Computed values

(10-10) tungsten mononitride surface (P63mc), d_slab = 5.0 Å by PBEsol => E_surf 1.40 J/m^2
osmium diselenide (Pa-3), bromine on the selenium site, substituted fraction x = 1/16 by PBE => substitution energy 1.21 eV
(110) copper surface, d_slab = 7.6 Å by PET-MAD-S 1.6 (machine-learned potential) => E_surf 1.86 J/m^2; vs measured: Cu (Fm-3m): mean surface energy 1.67 J/m² (solid-vapour, used for boundary data at 1065 C)
ZnAsS (Pnma) by r2SCAN => ΔH_f -0.39 eV/atom
Ti3Al (P63/mmc) by PBEsol => ΔH_f -0.29 eV/atom; vs measured: formation enthalpy -96 kJ/mol
γ-gallium monoselenide by r²SCAN+D4 (remark: doubtful: it includes the strain energy of another functional's geometry) => ΔH_f -0.68 eV/atom; vs measured: GaSe (phase not stated): formation enthalpy -161.2 kJ/mol, or -0.8354 eV/atom
(100) Hf3WO8 surface (Cmmm), d_slab = 10.2 Å by PBE => density of states within about 0.2 eV of the Fermi energy 0.658 states/eV per atom
RhCo (R-3m), (11-20) surface, 9.1 Å film by PBEsol => E_vac − E_F 4.58 eV